First-principles data

WTiPt2 (Cmmm) by DFT-PBEsol -> bulk modulus 276 GPa
scandium oxyfluoride (R-3m) by DFT-r2SCAN -> volume 10.8 Å³/atom; vs measured: ScOF (P21/c): volume = 11.46 Å³/atom (diffraction)
Nb10Cr (C2/m) by DFT-PBEsol -> volume 16.9 Å³/atom
tetraindium triselenide (R-3m) by DFT-r2SCAN -> calculated band gap 0.00 eV; vs measured: In4Se3 (Pnnm): band gap = 0.65 eV
Ni13CoIr2 (P4/mmm) by DFT-PBEsol -> net moment 0.57 μB/atom
Li2HPS4 (P1) by DFT-PBEsol -> calculated band gap 2.58 eV
ordered YP0.8Sb0.2 (R-3m), -1.5% (10-10) biaxial strain by v2-sregTM -> density of states within about 0.2 eV of the Fermi level 0.151 states/eV per atom
HgMg2S2Se (R3m) by DFT-r2SCAN -> hole mass (harmonic mean over directions) 0.358 m_e
Pb3S2Te (Immm) by DFT (LDA) -> volume 27.3 Å³/atom
Gd3SbO3 (C2/m) by DFT-PBEsol (remark: not the ground state) -> lattice constant a 13.19 Å, lattice constant b 3.865 Å, lattice constant c 11.77 Å, density 8.096 g/cm³, mean distance to the nearest neighbour 2.369 Å, β of the conventional cell 118.7 °; vs measured: a = 13.272, b = 3.897, c = 11.878 Å (293 K, X-ray diffraction, on the paper's own axes)
ZrCoGa5 (P4/mmm) by DFT-PBEsol -> density 7.569 g/cm³, mean distance to the nearest neighbour 2.538 Å, lattice constant a 4.077 Å, lattice constant c 6.582 Å, mean distance from the Zr site to its 12 nearest neighbours 2.868 Å
chalcopyrite silver gallium telluride, ε_[110] = -1%, uniaxial by DFT-PBEsol (remark: doubtful: the gap is so narrow that the bands may be inverted) -> hole mass (harmonic mean over directions) 0.082 m_e